Simulation summary

Calculations on MgTi (space group P-6m2, No. 187) with PBEsol yield a density of 3.231 g/cm³, a mean distance to the nearest neighbour of 2.873 Å, a lattice constant a of 2.873 Å, a lattice constant c of 5.189 Å and a shortest distance from Ti to another atom of 2.873 Å.
Calculations on C4Ge3Si7 (space group R3m, No. 160) (P = 6 GPa) with rSCAN yield a density of states within about 0.4 eV of the Fermi level of 0.224 states/eV per atom.
Calculations on O8Si3W (space group C2, No. 5) (uniaxial strain ε = -1% along [001]) with PBEsol yield a longest distance from W to its first shell of neighbours of 1.873 Å and a mean transverse strain of 0.080 %.
As measured, SiO2 (P41212) at ambient pressure has a volume of 14.11 Å³/atom (10 K, diffraction). With non-SCC DFTB (tight binding), we obtain for SiO2 (space group P41212) (at 4 GPa) a volume of 10.9 Å³/atom.